DFT results

When beta-InSe (under uniaxial strain of -0.5% in the [11-20] direction) is calculated with r2SCAN+D3(BJ) (remark: without LO-TO splitting), the highest zone-center phonon frequency is 229 cm-1. Measurements on unstrained InSe (P63/mmc) find a highest zone-centre phonon of 227 cm⁻¹ (micro-Raman at room temperature).
We ran PBEsol on Si5C (#187) and found that its volume is 16.5 Å³/atom.
We ran PET-OMat-S (machine-learned potential) on ceria (CeO2) (#225) and found that its volume is 13.6 Å³/atom. When it is measured, the volume is 13.18 Å³/atom (298 K, diffraction).
When Ba2TiTaO6 (#123) is calculated with MACE-MPA-0 (machine-learned potential), the elastic constant C44 is 88.33 GPa, the Poisson's ratio (Hill average) is 0.256, the longitudinal speed of sound in a polycrystal is 6.037 km/s, the transverse speed of sound in a polycrystal is 3.458 km/s and the elastic Debye temperature is 477.4 K.
When YInCO (P63mc) is calculated with TPSSh, the computed band gap is 1.64 eV.
When InAl4As4P (#160) is calculated with PET-MAD-S 1.6+D3(BJ) (machine-learned potential) (remark: without LO-TO splitting), the highest zone-center phonon frequency is 444 cm-1.
When LiAgCu (#156) is calculated with HSEsol+SOC, the computed band gap is 0.00 eV.
When Mg3VO4 (#13) is calculated with PET-OMat-S (machine-learned potential), the volume is 10.0 Å³/atom.